In experiments on Ag3CuS2 (jalpaite, I41/amd), the density is 6.93 g/cm³. With r2SCAN meta-GGA, we obtain for Ag3CuS2 (space group I41/a) an a of 9.201 Å, a unit-cell edge length c of 10.90 Å, a calculated density of 6.497 g/cm³, a mean nearest-neighbour distance of 2.334 Å, a minimum distance from Ag to its nearest neighbors of 2.432 Å and a largest Ag–ligand distance in the first coordination shell of 2.842 Å.

Calculations on C$_6$H$_3$Cl$_3$ (space group C2/c) (pressure: 3 GPa) with HSE06+D3 yield an a of 9.070 Å, a lattice parameter b of 10.83 Å, a unit-cell edge length c of 6.587 Å, a calculated density of 2.010 g/cm³, a mean nearest-neighbour distance of 1.311 Å and a minimum distance from H to its nearest neighbors of 1.079 Å.

With DFT (PBEsol), we obtain for TiPtGe$_2$ (space group Pmc2$_1$) (+1.5% axial strain in the [010] direction) an a of 3.305 Å, a lattice parameter b of 6.530 Å, a unit-cell edge length c of 6.050 Å, a calculated density of 9.874 g/cm³, a mean nearest-neighbour distance of 2.549 Å and a minimum distance from Ge to its nearest neighbors of 2.505 Å.

With r2SCAN meta-GGA, we obtain for Ca$_3$Au$_2$AgTl$_3$ (space group P$\bar{6}$2m) (ε$_{biax}$ = -1.5% in the (0001) plane) an a of 8.014 Å, a unit-cell edge length c of 3.921 Å, a calculated density of 9.404 g/cm³, a mean nearest-neighbour distance of 2.994 Å, a minimum distance from Ca to its nearest neighbors of 3.129 Å and a largest Ca–ligand distance in the first coordination shell of 3.921 Å.

Calculations on Ba$_4$MgAgSn$_4$ (space group Cm) with r2SCAN meta-GGA yield an a of 12.35 Å, a lattice parameter b of 5.176 Å, a unit-cell edge length c of 12.50 Å, a calculated density of 5.509 g/cm³, a mean nearest-neighbour distance of 3.209 Å and a conventional unit-cell parameter β of 119.3 deg.

Experimentally, ScAgP2Se6 (P-31c) has a = 6.463, c = 13.349 Å (298 K, powder X-ray diffraction). With r2SCAN+D3(BJ), we obtain for ScAgP2Se6 (space group P-31c) an a of 6.459 Å, a unit-cell edge length c of 13.37 Å, a calculated density of 4.733 g/cm³ and a mean nearest-neighbour distance of 2.311 Å.

In experiments on C23H11F5O2S2 (P-1), a = 8.326, b = 9.951, c = 12.787 Å (293 K, X-ray diffraction, on the paper's own axes). With rVV10, we obtain for C23H11F5O2S2 (space group P-1) (at 2 GPa) an a of 7.830 Å, a lattice parameter b of 9.586 Å, a unit-cell edge length c of 11.94 Å, a calculated density of 1.935 g/cm³, a mean nearest-neighbour distance of 1.261 Å and a minimum distance from C to its nearest neighbors of 1.081 Å.

Calculations on CdAsP (space group C2) (pressure: 2 GPa) with r2SCAN meta-GGA yield an a of 7.367 Å, a lattice parameter b of 5.607 Å, a unit-cell edge length c of 6.298 Å, a calculated density of 5.843 g/cm³, a mean nearest-neighbour distance of 2.481 Å and a minimum distance from Cd to its nearest neighbors of 2.819 Å.